Computed values

AlB2-type zirconium diboride (#191), under an applied pressure of 10 GPa by DFT (PBEsol) → a 3.117 Å, c 3.460 Å, density 6.434 g/cc, mean NN distance 2.032 Å, shortest B nearest-neighbour distance 1.800 Å, d_max from B to its first coordination shell 1.800 Å; vs expt.: ZrB2 (AlB2 type, P6/mmm) at ambient pressure: a = 3.17 Å; ZrB2 (hexagonal, hP3, P6/mmm) at ambient pressure: density 6.1 g/cm³
CdZnO2 (P-4m2) by DFT (PBEsol) → a 3.366 Å, c 4.906 Å, density 6.268 g/cc, mean NN distance 2.036 Å
rutile magnesium fluoride by DFT (PBEsol) → a 4.626 Å, c 3.055 Å, density 3.165 g/cc, mean NN distance 1.984 Å, mean separation ⟨d⟩ between fluorine and its 3 closest neighbors 1.993 Å; vs expt.: a = 4.64, c = 3.06 Å (rutile), density 3.18 g/cm³ (sellaite)
alpha-cristobalite silica (#92) by DFT (PBEsol) → a 5.047 Å, c 7.038 Å, density 2.226 g/cc, mean NN distance 1.620 Å; vs expt.: a = 4.978, c = 6.948 Å (single crystal, single-crystal X-ray diffraction), density 2.3 g/cm³ (cristobalite, listed as specific gravity)
rocksalt scandium monosulfide by DFT (PBEsol) → a 5.152 Å, density 3.741 g/cc, mean NN distance 2.576 Å, mean separation ⟨d⟩ between sulfur and its 6 closest neighbors 2.576 Å; vs expt.: a = 5.192 Å (NaCl type), density 3.66 g/cm³ (x-ray)
anduoite (ruthenium diarsenide), (100)-plane biaxial strain: -2.25% by DFT (PBEsol) → a 5.519 Å, unit cell dimension b 6.032 Å, c 2.900 Å, density 8.631 g/cc, mean NN distance 2.403 Å, shortest Ru nearest-neighbour distance 2.403 Å; vs expt.: RuAs2 (Pnnm): a = 5.41, b = 6.17 Å (on the paper's own axes); unstrained RuAs2 (anduoite (marcasite type), Pnnm): density 8.25 g/cm³
rocksalt potassium bromide by DFT (PBEsol) → a 6.556 Å, density 2.806 g/cc, mean NN distance 3.278 Å, mean separation ⟨d⟩ between bromine and its 6 closest neighbors 3.278 Å; vs expt.: a = 6.58 Å (rock-salt, powder X-ray diffraction), density 2.74 g/cm³ (cubic, single crystal, 298 K)
auricupride (AuCu3), under an applied pressure of 12 GPa by DFT (PBEsol) → a 3.637 Å, density 13.38 g/cc, mean NN distance 2.572 Å, shortest Cu nearest-neighbour distance 2.572 Å, d_max from Cu to its first coordination shell 2.572 Å, volume change -5.692 %; vs expt.: AuCu3 (Pm-3m) at ambient pressure: a = 3.743 Å (quoted from Okamoto et al.)